DFT results

TeBiCl [P3m1] | DD-PBE0 | calculated band gap 1.86 eV; vs measured: TeBiCl (polar hexagonal layered, P63mc): band gap = 0.7 eV (optical spectroscopy)
ordered Sn0.5Ge0.5Se [Pmc2_1] | DFT-HSE06 | calculated band gap 1.14 eV